DFT results

rev-vdW-DF2 gives PtTiNb2S8 (space group P3m1, #156) (1.5 GPa) a volume of 18.4 Å³/atom.

SG4 predicts that Pt3O4 (platinum(II,IV) oxide) (space group Pm-3n, #223) has a volume of 12.4 Å³/atom.

r2SCAN+rVV10 predicts that α-TiCl3 (space group R-3) has a magnetic moment of 0.25 μB/atom.

OFR2 gives SrAg2Al2 (space group P4/nmm) a volume of 21.5 Å³/atom.

SCAN gives BaRhRuSn2 (space group P4/nmm, #129) a formation energy of -0.41 eV/atom.

PBEsol predicts that Hf4Zr2GaBi2 (space group Amm2, #38) has a volume of 21.6 Å³/atom.

PBEsol gives VCu2Ge (space group I4/mmm, #139) (uniaxial [110] strain of -2%) a volume of 12.6 Å³/atom.

r2SCAN gives CoNi12Au3 (space group P4/mmm) a density of 11.84 g/cm³, a mean distance to the nearest neighbour of 2.517 Å, a lattice constant a of 3.631 Å, a lattice constant c of 14.40 Å and a mean distance from the Au site to its 12 nearest neighbours of 2.589 Å.

r2SCAN predicts that YSe2 (yttrium diselenide) (space group P4/nmm, #129) has a volume of 22.9 Å³/atom.

PBEsol gives Ba2GaNbO6 (space group P4/mmm, #123) (uniaxial [100] strain of -1.6%) a lowest optical phonon at the zone centre (negative if imaginary) of -125.6 cm⁻¹.

B3LYP predicts that GeSi5 (space group P3m1, #156) (uniaxial [11-20] strain of +2.4%) has a calculated band gap of 1.24 eV.

PBEsol gives layered LiCrO2 (space group R-3m) (-1.6% uniaxial strain along [0001]) (remark: not the ground state; doubtful) a hole mass (harmonic mean over directions) of 3.500 m_e.

HSE06 gives NbMn2Te6 (space group C2/m, #12) a density of states within about 0.2 eV of the Fermi level of 0.489 states/eV per atom, a spin polarisation near the Fermi level of 19.72 % and a largest spin moment on one atom of 3.858 μB.

r2SCAN gives Pd5AuCd2 (space group I4/mmm) a density of states within about 0.2 eV of the Fermi level of 0.597 states/eV per atom.

HSE06 gives PbCdSe2 (space group P6_3mc, #186) (uniaxial [11-20] strain of -4.5%) a calculated smallest direct gap of 1.647 eV.

r2SCAN+D3(BJ) predicts that InAlP2 (space group P-4m2) has a formation energy of -0.53 eV/atom.

r2SCAN predicts that Cs2Cu2HfSe4 (space group P2, #3) (C222 ordered phase, 50% dissimilar pairs) has an energy relative to the C222 order with 100% unlike pairs of 42.98 meV/atom.

HSE06 predicts that In2Ga2S5Se (space group C2, #5) (remark: doubtful: the cell isn't fully relaxed) has a calculated smallest direct gap of 1.071 eV and a hole mass (harmonic mean over directions) of 0.690 m_e.

PBEsol gives a sheet of ZnCl2 a lattice constant a of 3.514 Å, a mean distance to the nearest neighbour of 2.444 Å, a height between the outermost atoms of 2.726 Å, a shortest distance from Cl to its first shell of neighbours of 2.444 Å and a longest distance from Cl to its first shell of neighbours of 2.444 Å.

r2SCAN predicts that wurtzite silicon carbide has a volume of 10.3 Å³/atom. Experiment gives it a volume of 10.34 Å³/atom (diffraction).

HSE06+D3 predicts that C4H4O2 (space group P2_1, #4) (1 GPa) has a longest distance from O to its first shell of neighbours of 1.229 Å and a change in volume of -7.343 %.

HSE06 gives Zn3Cd5Se4Te4 (space group Cm) an onset of strong absorption (10 per μm) of 3.070 eV, a reflectance at 589 nm of 21.83 %, a refractive index at 589 nm of 2.748, an extinction coefficient at 589 nm of 0.120, a refractive index at 193 nm of 2.174 and an extinction coefficient at 193 nm of 2.272.

r2SCAN predicts that Rb2Pt3S4 (space group Fmmm, #69) (biaxial ε∥ = -3%, (001) plane) has an electron effective mass of 0.83 m_e.

LAK predicts that cubic inverse perovskite Ca3GeO (2 GPa) has a median energy of the optical transitions of 2.389 eV.

PBEsol gives BaSr3Pd (space group I4mm, #107) a lowest optical phonon at the zone centre (negative if imaginary) of 55.23 cm⁻¹.

r2SCAN+SOC predicts that beta-zirconium monosilicide (space group Cmcm, #63) has a density of states within about 0.2 eV of the Fermi level of 0.255 states/eV per atom and a mean Fermi velocity of 5.025 10⁵ m/s.

rSCAN predicts that C16H11BrO (space group P2_1/c, #14) has a calculated smallest direct gap of 2.150 eV.

AM05 predicts that MgZrCu4 (space group F-43m, #216) (remark: doubtful: it includes the strain energy of another functional's geometry) has a formation energy of -0.16 eV/atom.

optB88-vdW predicts that Ti5Al2C3 MAX phase (biaxial ε∥ = -1%, (11-20) plane) has a density of states within about 0.2 eV of the Fermi level of 0.337 states/eV per atom.

PBEsol gives ZnCdHg4Se2Te4 (space group C2, #5) (remark: doubtful: it relaxed to a cell whose proportions differ from the given one's by over 8%) a hole mass (harmonic mean over directions) of 0.508 m_e.

r2SCAN+D3(BJ) gives TeAsI (space group P3m1, #156) a volume of 31.9 Å³/atom.

HSE06 gives Ga2AlB2As5 (space group Cm, #8) (biaxial ε∥ = -1%, (010) plane) a calculated band gap of 1.21 eV.